At the PET-MAD-S 1.6+D3(BJ) (machine-learned potential) level, Cs3MoO3F3 [R3, no. 146] (remark: without LO-TO splitting) shows a highest-frequency Γ mode without LO–TO splitting of 900 cm⁻¹. According to rVV10, HfWS2Se2 [Cm] (remark: without LO-TO splitting) has a highest-frequency Γ mode without LO–TO splitting of 326 cm⁻¹. At the SevenNet-0 (machine-learned potential) level, NaScRuH6 [F-43m, no. 216] (remark: without LO-TO splitting) shows a highest-frequency Γ mode without LO–TO splitting of 2144 cm⁻¹. According to r2SCAN+D3(BJ), C18H10Cl2 [P-1] (at 4 GPa) (remark: without LO-TO splitting) has a highest-frequency Γ mode without LO–TO splitting of 3232 cm⁻¹. According to DFT-r2SCAN, Sc3Ag2In [P4/mmm, no. 123] (remark: without LO-TO splitting) has a highest-frequency Γ mode without LO–TO splitting of 217 cm⁻¹. At the SOGGA level, PdSiTe [Pca21, no. 29] (remark: without LO-TO splitting) shows a highest-frequency Γ mode without LO–TO splitting of 348 cm⁻¹. At the HISS level, W4Ag [I4/m, no. 87] (remark: without LO-TO splitting) shows a highest-frequency Γ mode without LO–TO splitting of 208 cm⁻¹. At the DFT-PBEsol level, Zr2MoGe2 [P4/mbm, no. 127] (remark: without LO-TO splitting) shows a highest-frequency Γ mode without LO–TO splitting of 300 cm⁻¹. At the r2SCAN+D3(BJ) level, methylammonium hexafluorosilicate (C2H12F6N2Si) [C2/c, no. 15] (remark: without LO-TO splitting) shows a highest-frequency Γ mode without LO–TO splitting of 3427 cm⁻¹. According to HSE06+D3, carbon disulfide (CS2) [Pnma, no. 62] (at 2 GPa) (remark: without LO-TO splitting) has a highest-frequency Γ mode without LO–TO splitting of 1579 cm⁻¹. Experimentally, CS2 (Cmce) at ambient pressure has a highest zone-centre phonon of 1530 cm⁻¹ (ATR infrared). At the CHGNet 0.3.0+D3(BJ) (machine-learned potential) level, C10H2I2O2S2 [P21/c, no. 14] (at 4.5 GPa) (remark: without LO-TO splitting) shows a highest-frequency Γ mode without LO–TO splitting of 3192 cm⁻¹. At the PET-OMat-S (machine-learned potential) level, LiB3S5 [P1, no. 1] (remark: without LO-TO splitting) shows a highest-frequency Γ mode without LO–TO splitting of 946 cm⁻¹.